Calculated properties

In1 N5 Ti4 [P-31m, #162] was studied in r²SCAN, where its energy of formation equals -1.56 eV/atom.
C1 Cr1 Mn2 Ti3 [Fd-3m, #227] was studied in r²SCAN, where its theoretical band gap equals 0.00 eV.
Ba3 Ca1 Ge1 N4 [P-1, #2] was studied in r²SCAN, where its volume equals 19.4 Å³/atom.
Within r2SCAN+rVV10, In2 Pt1 Te5 [P-3, #147] is found to have a net moment of 0.00 μB/atom.
Within r2SCAN+U, Ni4AlGeO8 [R3m] is found to have a volume of 9.8 Å³/atom.
Co1 Ni1 O5 Sn1 [Cc, #9] was studied in r2SCAN+U+rVV10, where its volume equals 9.9 Å³/atom.
Within r²SCAN, InF [P4/nmm] is found to have an energy of formation of -1.86 eV/atom.
Cu3Sn [Cmcm] was studied in r²SCAN, where its shear modulus equals 46 GPa and its Young's modulus equals 124 GPa. Measurements on it find a shear modulus of 46.7 GPa (by the pulse-echo method) and a Young's modulus of 123.2 GPa (by the pulse-echo method).
Within r2SCAN+rVV10, Bi1 Li1 Mg3 Te2 [Pmn21, #31] is found to have a bulk modulus of 37 GPa.
Within r2SCAN+rVV10, MgAuBi [F-43m] is found to have an energy of formation of -0.33 eV/atom.
Within r2SCAN+rVV10, Ge1 Mn2 Se5 [C2221, #20] is found to have a density of 4.97 g/cm³, an energy above competing phases of 131 meV/atom and a cohesive energy of 3.53 eV/atom.
Ag1 Ge1 Sn2 Ta2 Ti1 Zn1 [P4mm, #99] was studied in r²SCAN, where its net moment equals 0.00 μB/atom.